| crystal | symmetry | experiment | functional | remark | result |
|---|---|---|---|---|---|
| sodium strontium arsenide NaSrAs | P6̄2m | - | r2SCAN | - | lattice thermal conductivity along a at 300 K by the Boltzmann equation in r2SCAN 2.30 W/(m K); lattice thermal conductivity along b at 300 K by the Boltzmann equation in r2SCAN 2.30 W/(m K); lattice thermal conductivity along c at 300 K by the Boltzmann equation in r2SCAN 3.06 W/(m K); free path beyond which half of the heat is carried at 300 K by the Boltzmann equation in r2SCAN 19.0 nm; mean lattice thermal conductivity with one isotope of each element at 300 K by the Boltzmann equation in r2SCAN 2.56 W/(m K); share of the heat-carrying phonons' scattering that is by four-phonon collisions at 300 K by the Boltzmann equation in r2SCAN 9.6 % |
| gamma-Ca₂GeO₄ | - | Ca2GeO4 (cunyite, Pnma): thermal conductivity = 0.03 W/(cm K) (298 K, Cr4+-doped laser crystal) | r2SCAN | - | lattice thermal conductivity along a at 300 K by the Boltzmann equation in r2SCAN 5.31 W/(m K); lattice thermal conductivity along b at 300 K by the Boltzmann equation in r2SCAN 7.89 W/(m K); lattice thermal conductivity along c at 300 K by the Boltzmann equation in r2SCAN 8.08 W/(m K); free path beyond which half of the heat is carried at 300 K by the Boltzmann equation in r2SCAN 50.1 nm; mean lattice thermal conductivity with one isotope of each element at 300 K by the Boltzmann equation in r2SCAN 7.23 W/(m K); share of the heat-carrying phonons' scattering that is by four-phonon collisions at 300 K by the Boltzmann equation in r2SCAN 3.2 % |
| ordered CdSe₀.₂S₀.₈ | R3m | - | r²SCAN+rVV10 | - | lattice thermal conductivity along a at 300 K by the Boltzmann equation in r2SCAN 6.64 W/(m K); lattice thermal conductivity along b at 300 K by the Boltzmann equation in r2SCAN 6.64 W/(m K); lattice thermal conductivity along c at 300 K by the Boltzmann equation in r2SCAN 5.09 W/(m K); free path beyond which half of the heat is carried at 300 K by the Boltzmann equation in r2SCAN 85.2 nm; mean lattice thermal conductivity with one isotope of each element at 300 K by the Boltzmann equation in r2SCAN 6.30 W/(m K); share of the heat-carrying phonons' scattering that is by four-phonon collisions at 300 K by the Boltzmann equation in r2SCAN 37.0 % |
| As1 Ga1 S1 Zn1 | R3m | - | r2SCAN | - | lattice thermal conductivity along a at 300 K by the Boltzmann equation in r2SCAN 20.41 W/(m K); lattice thermal conductivity along b at 300 K by the Boltzmann equation in r2SCAN 20.41 W/(m K); lattice thermal conductivity along c at 300 K by the Boltzmann equation in r2SCAN 19.94 W/(m K); free path beyond which half of the heat is carried at 300 K by the Boltzmann equation in r2SCAN 196.8 nm; mean lattice thermal conductivity with one isotope of each element at 300 K by the Boltzmann equation in r2SCAN 20.83 W/(m K); share of the heat-carrying phonons' scattering that is by four-phonon collisions at 300 K by the Boltzmann equation in r2SCAN 9.7 % |
| rubidium indium telluride RbInTe₂ | I4/mcm | - | r2SCAN | - | lattice thermal conductivity along a at 300 K by the Boltzmann equation in r2SCAN 0.69 W/(m K); lattice thermal conductivity along b at 300 K by the Boltzmann equation in r2SCAN 0.69 W/(m K); lattice thermal conductivity along c at 300 K by the Boltzmann equation in r2SCAN 2.09 W/(m K); free path beyond which half of the heat is carried at 300 K by the Boltzmann equation in r2SCAN 11.1 nm; mean lattice thermal conductivity with one isotope of each element at 300 K by the Boltzmann equation in r2SCAN 1.17 W/(m K); share of the heat-carrying phonons' scattering that is by four-phonon collisions at 300 K by the Boltzmann equation in r2SCAN 16.5 % |
| Al6 Ca4 O12 Te1 | I4̄3m | - | r2SCAN | - | lattice thermal conductivity along a at 300 K by the Boltzmann equation in r2SCAN 2.50 W/(m K); lattice thermal conductivity along b at 300 K by the Boltzmann equation in r2SCAN 2.50 W/(m K); lattice thermal conductivity along c at 300 K by the Boltzmann equation in r2SCAN 2.50 W/(m K); free path beyond which half of the heat is carried at 300 K by the Boltzmann equation in r2SCAN 4.5 nm; share of the heat-carrying phonons' scattering that is by four-phonon collisions at 300 K by the Boltzmann equation in r2SCAN 19.7 %; lattice thermal conductivity in r2SCAN at 300 K in the best direction 2.50 W/(m K) |
| Li2GeSe3 | Cmc21 | - | r2SCAN | - | lattice thermal conductivity along a at 300 K by the Boltzmann equation in r2SCAN 2.47 W/(m K); lattice thermal conductivity along b at 300 K by the Boltzmann equation in r2SCAN 2.80 W/(m K); lattice thermal conductivity along c at 300 K by the Boltzmann equation in r2SCAN 3.31 W/(m K); free path beyond which half of the heat is carried at 300 K by the Boltzmann equation in r2SCAN 50.8 nm; mean lattice thermal conductivity with one isotope of each element at 300 K by the Boltzmann equation in r2SCAN 2.91 W/(m K); share of the heat-carrying phonons' scattering that is by four-phonon collisions at 300 K by the Boltzmann equation in r2SCAN 13.6 % |
| zinc scandium oxide ZnSc₂O₄ | Fd3̄m | - | r2SCAN | - | lattice thermal conductivity along a at 300 K by the Boltzmann equation in r2SCAN 15.31 W/(m K); lattice thermal conductivity along b at 300 K by the Boltzmann equation in r2SCAN 15.31 W/(m K); lattice thermal conductivity along c at 300 K by the Boltzmann equation in r2SCAN 15.31 W/(m K); free path beyond which half of the heat is carried at 300 K by the Boltzmann equation in r2SCAN 97.8 nm; mean lattice thermal conductivity with one isotope of each element at 300 K by the Boltzmann equation in r2SCAN 15.48 W/(m K); share of the heat-carrying phonons' scattering that is by four-phonon collisions at 300 K by the Boltzmann equation in r2SCAN 5.2 % |
| monoclinic BiScO₃ | - | - | r²SCAN+rVV10 | - | lattice thermal conductivity along a at 300 K by the Boltzmann equation in r2SCAN 2.50 W/(m K); lattice thermal conductivity along b at 300 K by the Boltzmann equation in r2SCAN 2.23 W/(m K); lattice thermal conductivity along c at 300 K by the Boltzmann equation in r2SCAN 2.20 W/(m K); free path beyond which half of the heat is carried at 300 K by the Boltzmann equation in r2SCAN 8.5 nm; mean lattice thermal conductivity with one isotope of each element at 300 K by the Boltzmann equation in r2SCAN 2.36 W/(m K); share of the heat-carrying phonons' scattering that is by four-phonon collisions at 300 K by the Boltzmann equation in r2SCAN 19.2 % |
| Cd1 Cu2 Se1 Sn1 Te3 | Cm | - | r2SCAN | - | lattice thermal conductivity along a at 300 K by the Boltzmann equation in r2SCAN 4.55 W/(m K); lattice thermal conductivity along b at 300 K by the Boltzmann equation in r2SCAN 4.30 W/(m K); lattice thermal conductivity along c at 300 K by the Boltzmann equation in r2SCAN 4.03 W/(m K); free path beyond which half of the heat is carried at 300 K by the Boltzmann equation in r2SCAN 106.8 nm; mean lattice thermal conductivity with one isotope of each element at 300 K by the Boltzmann equation in r2SCAN 4.25 W/(m K); share of the heat-carrying phonons' scattering that is by four-phonon collisions at 300 K by the Boltzmann equation in r2SCAN 15.2 % |
| LiNbO3-type MgSnO₃ | - | MgSnO3 (phase not stated): thermal conductivity = 0.0761 W/(cm K) (317.3 K, bulk density 5.18 g/cm3, water absorption 0.26%), thermal conductivity = 0.0808 W/(cm K) (321.7 K, bulk density 5.18 g/cm3, water absorption 0.26%) | r2SCAN | - | lattice thermal conductivity along a at 300 K by the Boltzmann equation in r2SCAN 16.56 W/(m K); lattice thermal conductivity along b at 300 K by the Boltzmann equation in r2SCAN 16.56 W/(m K); lattice thermal conductivity along c at 300 K by the Boltzmann equation in r2SCAN 20.48 W/(m K); free path beyond which half of the heat is carried at 300 K by the Boltzmann equation in r2SCAN 90.7 nm; mean lattice thermal conductivity with one isotope of each element at 300 K by the Boltzmann equation in r2SCAN 18.35 W/(m K); share of the heat-carrying phonons' scattering that is by four-phonon collisions at 300 K by the Boltzmann equation in r2SCAN 3.0 % |
| barium scandium fluoride BaSc₂F₈ | C2/m | - | r2SCAN | - | lattice thermal conductivity along a at 300 K by the Boltzmann equation in r2SCAN 3.27 W/(m K); lattice thermal conductivity along b at 300 K by the Boltzmann equation in r2SCAN 2.68 W/(m K); lattice thermal conductivity along c at 300 K by the Boltzmann equation in r2SCAN 3.62 W/(m K); free path beyond which half of the heat is carried at 300 K by the Boltzmann equation in r2SCAN 8.3 nm; mean lattice thermal conductivity with one isotope of each element at 300 K by the Boltzmann equation in r2SCAN 3.16 W/(m K); share of the heat-carrying phonons' scattering that is by four-phonon collisions at 300 K by the Boltzmann equation in r2SCAN 6.0 % |
| silver cadmium aluminum selenide AgCd₂AlSe₄ | I4̄2m | - | r2SCAN | - | lattice thermal conductivity along a at 300 K by the Boltzmann equation in r2SCAN 1.90 W/(m K); lattice thermal conductivity along b at 300 K by the Boltzmann equation in r2SCAN 1.90 W/(m K); lattice thermal conductivity along c at 300 K by the Boltzmann equation in r2SCAN 1.95 W/(m K); free path beyond which half of the heat is carried at 300 K by the Boltzmann equation in r2SCAN 120.1 nm; mean lattice thermal conductivity with one isotope of each element at 300 K by the Boltzmann equation in r2SCAN 1.93 W/(m K); share of the heat-carrying phonons' scattering that is by four-phonon collisions at 300 K by the Boltzmann equation in r2SCAN 29.8 % |
| ordered CdSe₀.₅S₀.₅ | P3m1 | - | r²SCAN+rVV10 | - | lattice thermal conductivity along a at 300 K by the Boltzmann equation in r2SCAN 6.53 W/(m K); lattice thermal conductivity along b at 300 K by the Boltzmann equation in r2SCAN 6.53 W/(m K); lattice thermal conductivity along c at 300 K by the Boltzmann equation in r2SCAN 6.13 W/(m K); free path beyond which half of the heat is carried at 300 K by the Boltzmann equation in r2SCAN 99.2 nm; mean lattice thermal conductivity with one isotope of each element at 300 K by the Boltzmann equation in r2SCAN 6.54 W/(m K); share of the heat-carrying phonons' scattering that is by four-phonon collisions at 300 K by the Boltzmann equation in r2SCAN 40.4 % |
| Cu2CdSnTe4 | I-42m | - | r²SCAN+rVV10 | - | lattice thermal conductivity along a at 300 K by the Boltzmann equation in r2SCAN 5.64 W/(m K); lattice thermal conductivity along b at 300 K by the Boltzmann equation in r2SCAN 5.64 W/(m K); lattice thermal conductivity along c at 300 K by the Boltzmann equation in r2SCAN 4.29 W/(m K); free path beyond which half of the heat is carried at 300 K by the Boltzmann equation in r2SCAN 110.8 nm; mean lattice thermal conductivity with one isotope of each element at 300 K by the Boltzmann equation in r2SCAN 5.26 W/(m K); share of the heat-carrying phonons' scattering that is by four-phonon collisions at 300 K by the Boltzmann equation in r2SCAN 19.0 % |
| TiW2O8 | C2/m | - | r²SCAN+rVV10 | - | lattice thermal conductivity along a at 300 K by the Boltzmann equation in r2SCAN 4.08 W/(m K); lattice thermal conductivity along b at 300 K by the Boltzmann equation in r2SCAN 5.17 W/(m K); lattice thermal conductivity along c at 300 K by the Boltzmann equation in r2SCAN 2.24 W/(m K); free path beyond which half of the heat is carried at 300 K by the Boltzmann equation in r2SCAN 15.1 nm; mean lattice thermal conductivity with one isotope of each element at 300 K by the Boltzmann equation in r2SCAN 3.87 W/(m K); share of the heat-carrying phonons' scattering that is by four-phonon collisions at 300 K by the Boltzmann equation in r2SCAN 13.8 % |
| ordered MgTe₀.₇₅S₀.₂₅ | P4̄m2 | - | r²SCAN+rVV10 | - | lattice thermal conductivity along a at 300 K by the Boltzmann equation in r2SCAN 8.75 W/(m K); lattice thermal conductivity along b at 300 K by the Boltzmann equation in r2SCAN 8.75 W/(m K); lattice thermal conductivity along c at 300 K by the Boltzmann equation in r2SCAN 6.19 W/(m K); free path beyond which half of the heat is carried at 300 K by the Boltzmann equation in r2SCAN 79.2 nm; mean lattice thermal conductivity with one isotope of each element at 300 K by the Boltzmann equation in r2SCAN 8.20 W/(m K); share of the heat-carrying phonons' scattering that is by four-phonon collisions at 300 K by the Boltzmann equation in r2SCAN 14.3 % |
| As1 Cd1 P1 | C2 | - | r²SCAN+rVV10 | - | lattice thermal conductivity along a at 300 K by the Boltzmann equation in r2SCAN 5.38 W/(m K); lattice thermal conductivity along b at 300 K by the Boltzmann equation in r2SCAN 3.34 W/(m K); lattice thermal conductivity along c at 300 K by the Boltzmann equation in r2SCAN 3.81 W/(m K); free path beyond which half of the heat is carried at 300 K by the Boltzmann equation in r2SCAN 71.4 nm; mean lattice thermal conductivity with one isotope of each element at 300 K by the Boltzmann equation in r2SCAN 4.05 W/(m K); share of the heat-carrying phonons' scattering that is by four-phonon collisions at 300 K by the Boltzmann equation in r2SCAN 9.0 % |
| SrZrP2 | R-3m | - | r2SCAN | without scattering by electrons; metallic, and in good metals electrons carry most of the heat; the lattice part leaves out scattering by electrons, so may be too high | lattice thermal conductivity along a at 300 K by the Boltzmann equation in r2SCAN 9.28 W/(m K); lattice thermal conductivity along b at 300 K by the Boltzmann equation in r2SCAN 9.28 W/(m K); lattice thermal conductivity along c at 300 K by the Boltzmann equation in r2SCAN 9.08 W/(m K); mean lattice thermal conductivity with one isotope of each element at 300 K by the Boltzmann equation in r2SCAN 9.43 W/(m K); lattice thermal conductivity in its best direction at 300 K by the Boltzmann equation in r2SCAN 9.28 W/(m K) |
| Ga4GeSb2Se | I-42m | - | r²SCAN+rVV10 | - | lattice thermal conductivity along a at 300 K by the Boltzmann equation in r2SCAN 10.18 W/(m K); lattice thermal conductivity along b at 300 K by the Boltzmann equation in r2SCAN 10.18 W/(m K); lattice thermal conductivity along c at 300 K by the Boltzmann equation in r2SCAN 9.31 W/(m K); free path beyond which half of the heat is carried at 300 K by the Boltzmann equation in r2SCAN 100.0 nm; mean lattice thermal conductivity with one isotope of each element at 300 K by the Boltzmann equation in r2SCAN 10.07 W/(m K); share of the heat-carrying phonons' scattering that is by four-phonon collisions at 300 K by the Boltzmann equation in r2SCAN 11.3 % |
| CaSnO3 | Pnma | thermal conductivity = 0.0333 W/(cm K), or 3.33 W/(m K) (ceramic, 338.6 K, sample density 5.08 g/cm3, water absorption 0.57%, longitudinal heat flow), thermal conductivity = 0.0327 W/(cm K) (ceramic, 318.7 K, sample density 5.08 g/cm3, water absorption 0.57%, longitudinal heat flow) | r2SCAN | - | lattice thermal conductivity along a at 300 K by the Boltzmann equation in r2SCAN 6.67 W/(m K); lattice thermal conductivity along b at 300 K by the Boltzmann equation in r2SCAN 7.10 W/(m K); lattice thermal conductivity along c at 300 K by the Boltzmann equation in r2SCAN 6.86 W/(m K); free path beyond which half of the heat is carried at 300 K by the Boltzmann equation in r2SCAN 37.9 nm; mean lattice thermal conductivity with one isotope of each element at 300 K by the Boltzmann equation in r2SCAN 6.94 W/(m K); share of the heat-carrying phonons' scattering that is by four-phonon collisions at 300 K by the Boltzmann equation in r2SCAN 12.9 % |
| ullmannite-type IrSbSe | P213 | - | r²SCAN+rVV10 | - | lattice thermal conductivity along a at 300 K by the Boltzmann equation in r2SCAN 18.06 W/(m K); lattice thermal conductivity along b at 300 K by the Boltzmann equation in r2SCAN 18.06 W/(m K); lattice thermal conductivity along c at 300 K by the Boltzmann equation in r2SCAN 18.06 W/(m K); free path beyond which half of the heat is carried at 300 K by the Boltzmann equation in r2SCAN 144.4 nm; mean lattice thermal conductivity with one isotope of each element at 300 K by the Boltzmann equation in r2SCAN 18.46 W/(m K); share of the heat-carrying phonons' scattering that is by four-phonon collisions at 300 K by the Boltzmann equation in r2SCAN 1.9 % |
| Y3InO6 | R-3 | - | r2SCAN | - | lattice thermal conductivity along a at 300 K by the Boltzmann equation in r2SCAN 12.56 W/(m K); lattice thermal conductivity along b at 300 K by the Boltzmann equation in r2SCAN 12.56 W/(m K); lattice thermal conductivity along c at 300 K by the Boltzmann equation in r2SCAN 11.78 W/(m K); free path beyond which half of the heat is carried at 300 K by the Boltzmann equation in r2SCAN 99.0 nm; mean lattice thermal conductivity with one isotope of each element at 300 K by the Boltzmann equation in r2SCAN 12.30 W/(m K); share of the heat-carrying phonons' scattering that is by four-phonon collisions at 300 K by the Boltzmann equation in r2SCAN 2.5 % |
| Si1 Sn1 Te3 | P3̄1m | - | r²SCAN+rVV10 | without scattering by electrons; metallic, and in good metals electrons carry most of the heat; the lattice part leaves out scattering by electrons, so may be too high | lattice thermal conductivity along a at 300 K by the Boltzmann equation in r2SCAN 2.65 W/(m K); lattice thermal conductivity along b at 300 K by the Boltzmann equation in r2SCAN 2.65 W/(m K); lattice thermal conductivity along c at 300 K by the Boltzmann equation in r2SCAN 0.95 W/(m K); lattice thermal conductivity in its best direction at 300 K by the Boltzmann equation in r2SCAN 2.65 W/(m K) |
| bismutocolumbite (BiNbO₄) | - | - | r2SCAN | - | lattice thermal conductivity along a at 300 K by the Boltzmann equation in r2SCAN 3.09 W/(m K); lattice thermal conductivity along b at 300 K by the Boltzmann equation in r2SCAN 2.52 W/(m K); lattice thermal conductivity along c at 300 K by the Boltzmann equation in r2SCAN 2.11 W/(m K); free path beyond which half of the heat is carried at 300 K by the Boltzmann equation in r2SCAN 6.0 nm; mean lattice thermal conductivity with one isotope of each element at 300 K by the Boltzmann equation in r2SCAN 2.58 W/(m K); share of the heat-carrying phonons' scattering that is by four-phonon collisions at 300 K by the Boltzmann equation in r2SCAN 14.9 % |
| potassium lithium zinc oxide KLiZn₃O₄ | Cm | - | r2SCAN | - | lattice thermal conductivity along a at 300 K by the Boltzmann equation in r2SCAN 3.34 W/(m K); lattice thermal conductivity along b at 300 K by the Boltzmann equation in r2SCAN 4.96 W/(m K); lattice thermal conductivity along c at 300 K by the Boltzmann equation in r2SCAN 2.83 W/(m K); free path beyond which half of the heat is carried at 300 K by the Boltzmann equation in r2SCAN 25.1 nm; mean lattice thermal conductivity with one isotope of each element at 300 K by the Boltzmann equation in r2SCAN 3.76 W/(m K); share of the heat-carrying phonons' scattering that is by four-phonon collisions at 300 K by the Boltzmann equation in r2SCAN 11.2 % |
| barium zinc antimonide Ba₂ZnSb₂ | Ibam | - | r2SCAN | - | lattice thermal conductivity along a at 300 K by the Boltzmann equation in r2SCAN 1.46 W/(m K); lattice thermal conductivity along b at 300 K by the Boltzmann equation in r2SCAN 1.20 W/(m K); lattice thermal conductivity along c at 300 K by the Boltzmann equation in r2SCAN 1.69 W/(m K); free path beyond which half of the heat is carried at 300 K by the Boltzmann equation in r2SCAN 22.1 nm; mean lattice thermal conductivity with one isotope of each element at 300 K by the Boltzmann equation in r2SCAN 1.45 W/(m K); share of the heat-carrying phonons' scattering that is by four-phonon collisions at 300 K by the Boltzmann equation in r2SCAN 6.3 % |
| zincblende GaSb | - | thermal conductivity = 40 W/(m K) (300 K), thermal conductivity = 0.33 W/(cm K) (zincblende) | r²SCAN+rVV10 | - | lattice thermal conductivity along a at 300 K by the Boltzmann equation in r2SCAN 37.86 W/(m K); lattice thermal conductivity along b at 300 K by the Boltzmann equation in r2SCAN 37.86 W/(m K); lattice thermal conductivity along c at 300 K by the Boltzmann equation in r2SCAN 37.86 W/(m K); free path beyond which half of the heat is carried at 300 K by the Boltzmann equation in r2SCAN 487.6 nm; mean lattice thermal conductivity with one isotope of each element at 300 K by the Boltzmann equation in r2SCAN 38.83 W/(m K); share of the heat-carrying phonons' scattering that is by four-phonon collisions at 300 K by the Boltzmann equation in r2SCAN 22.0 % |
| barium bismuth oxide Ba₄Bi₂O | I4mm | - | r2SCAN | - | lattice thermal conductivity along a at 300 K by the Boltzmann equation in r2SCAN 1.47 W/(m K); lattice thermal conductivity along b at 300 K by the Boltzmann equation in r2SCAN 1.47 W/(m K); lattice thermal conductivity along c at 300 K by the Boltzmann equation in r2SCAN 0.71 W/(m K); free path beyond which half of the heat is carried at 300 K by the Boltzmann equation in r2SCAN 14.0 nm; mean lattice thermal conductivity with one isotope of each element at 300 K by the Boltzmann equation in r2SCAN 1.22 W/(m K); share of the heat-carrying phonons' scattering that is by four-phonon collisions at 300 K by the Boltzmann equation in r2SCAN 14.0 % |
| magnesium mercury zinc selenide MgHg₂ZnSe₄ | I4̄ | - | r²SCAN+rVV10 | - | lattice thermal conductivity along a at 300 K by the Boltzmann equation in r2SCAN 0.58 W/(m K); lattice thermal conductivity along b at 300 K by the Boltzmann equation in r2SCAN 0.58 W/(m K); lattice thermal conductivity along c at 300 K by the Boltzmann equation in r2SCAN 0.66 W/(m K); free path beyond which half of the heat is carried at 300 K by the Boltzmann equation in r2SCAN 7.9 nm; mean lattice thermal conductivity with one isotope of each element at 300 K by the Boltzmann equation in r2SCAN 0.61 W/(m K); share of the heat-carrying phonons' scattering that is by four-phonon collisions at 300 K by the Boltzmann equation in r2SCAN 42.0 % |
| Ga4SnSb2Se | I-42m | - | r2SCAN | - | lattice thermal conductivity along a at 300 K by the Boltzmann equation in r2SCAN 10.34 W/(m K); lattice thermal conductivity along b at 300 K by the Boltzmann equation in r2SCAN 10.34 W/(m K); lattice thermal conductivity along c at 300 K by the Boltzmann equation in r2SCAN 8.70 W/(m K); free path beyond which half of the heat is carried at 300 K by the Boltzmann equation in r2SCAN 129.6 nm; mean lattice thermal conductivity with one isotope of each element at 300 K by the Boltzmann equation in r2SCAN 9.97 W/(m K); share of the heat-carrying phonons' scattering that is by four-phonon collisions at 300 K by the Boltzmann equation in r2SCAN 11.6 % |
| strontium lead oxide Sr₂PbO₄ | Pbam | - | r2SCAN | - | lattice thermal conductivity along a at 300 K by the Boltzmann equation in r2SCAN 5.92 W/(m K); lattice thermal conductivity along b at 300 K by the Boltzmann equation in r2SCAN 6.02 W/(m K); lattice thermal conductivity along c at 300 K by the Boltzmann equation in r2SCAN 8.86 W/(m K); free path beyond which half of the heat is carried at 300 K by the Boltzmann equation in r2SCAN 56.2 nm; mean lattice thermal conductivity with one isotope of each element at 300 K by the Boltzmann equation in r2SCAN 6.95 W/(m K); share of the heat-carrying phonons' scattering that is by four-phonon collisions at 300 K by the Boltzmann equation in r2SCAN 5.8 % |